Computed values

Calculations on tetragonal NdUO4 (space group I41/amd) with r2SCAN yield an enthalpy of formation of -3.7 eV/atom.
Calculations on tetragonal Lu2Ta2W3Re2 (space group I4/mmm) with r2SCAN+rVV10 yield an enthalpy of formation of -0.1 eV/atom.
Calculations on monoclinic CuAu5In (space group P21/m) with r2SCAN yield an enthalpy of formation of -0.1 eV/atom.
Calculations on tetragonal LiGaAl2O2N2 (space group P-4m2) with HSE06 yield an enthalpy of formation of -1.9 eV/atom.
Experimentally, Cu2Se (phase not stated) has a formation enthalpy of -59.4 kJ/mol (298 K). With r2SCAN, we obtain for tetragonal Cu2Se (space group P43212) an enthalpy of formation of -0.1 eV/atom.
Calculations on tetragonal Ni8Ga8H (space group P4/mmm) (spin-unpolarized) with r2SCAN yield an enthalpy of formation of -0.3 eV/atom.
With r2SCAN, we obtain for Na2Tl5Ag3Mg2Hg2S14 (space group C222) an enthalpy of formation of -0.5 eV/atom.
Calculations on hexagonal W5CuC4 (space group P-6m2) with r2SCAN yield an enthalpy of formation of 0.0 eV/atom.
With r2SCAN, we obtain for hexagonal TbAu2TlAs2 (space group P63/mmc) an enthalpy of formation of -0.6 eV/atom.
With PBEsol, we obtain for cubic CoCu12 (space group Im-3) an enthalpy of formation of 0.2 eV/atom.
With r2SCAN, we obtain for rhombohedral MgHfO3 (space group R-3) an enthalpy of formation of -3.4 eV/atom.
Calculations on triclinic Na3CuAl4O8 (space group P1) with r2SCAN yield an enthalpy of formation of -2.6 eV/atom.
Calculations on hexagonal Ca3BiBO3 (space group P63/mmc) with r2SCAN yield an enthalpy of formation of -2.5 eV/atom.
Experiment gives PtGe (Pnma) a formation enthalpy of -91 kJ/mol (by direct synthesis calorimetry). With r2SCAN+rVV10, we obtain for MnP-type PtGe an enthalpy of formation of -0.5 eV/atom.
With r2SCAN, we obtain for Mn2Os3Si (space group P-62m) an enthalpy of formation of -0.1 eV/atom.
With r2SCAN+rVV10, we obtain for rhombohedral Sb2Te2S (space group R-3m) an enthalpy of formation of -0.2 eV/atom.
With PBEsol, we obtain for orthorhombic LiCaCu2Al2 (space group Cmmm) an enthalpy of formation of -0.2 eV/atom.
Calculations on orthorhombic BeAl2SnAs4 (space group Pmn21) with r2SCAN+rVV10 yield an enthalpy of formation of -0.4 eV/atom.
Calculations on Zn4GaAlAs2Se4 (space group C222) with r2SCAN yield an enthalpy of formation of -0.7 eV/atom.
Calculations on SnSe4 (space group I-42d) with r2SCAN+rVV10 yield an enthalpy of formation of -0.2 eV/atom.
With r2SCAN+U, we obtain for triclinic Ti15SiO32 (space group P1) an enthalpy of formation of -3.3 eV/atom.
Calculations on AgCuZnSiTe4 (space group Pc) with HSE06 yield an enthalpy of formation of -0.3 eV/atom.
Calculations on triclinic LiGdZn14Ge16As24P8 (space group P1) with r2SCAN yield an enthalpy of formation of -0.3 eV/atom.
With r2SCANh, we obtain for trigonal RbSr2GdSn12O16 (space group P3) an enthalpy of formation of -1.8 eV/atom.
With r2SCAN, we obtain for orthorhombic Cd2TaN3 (space group Cmc21) an enthalpy of formation of -0.4 eV/atom.
With r2SCAN, we obtain for monoclinic Lu3C2 (space group C2/m) an enthalpy of formation of -0.5 eV/atom.
With r2SCAN, we obtain for cubic Zr27C26 (space group Fm-3m) an enthalpy of formation of -1.0 eV/atom.
With r2SCAN, we obtain for monoclinic Pd5Cd (space group C2/m) an enthalpy of formation of -0.2 eV/atom.
Calculations on Zr5Ga2C3 (space group R-3m) with r2SCAN yield an enthalpy of formation of -0.9 eV/atom.
With r2SCAN+U, we obtain for orthorhombic Ba2SrLa2Cu2Ti3O15 (space group Pma2) an enthalpy of formation of -3.0 eV/atom.
Calculations on hexagonal CsTa3Mo6Si18N36 (space group P-6m2) with r2SCAN yield an enthalpy of formation of -1.1 eV/atom.
Calculations on triclinic V7SiO20 (space group P-1) with r2SCAN+U yield an enthalpy of formation of -2.3 eV/atom.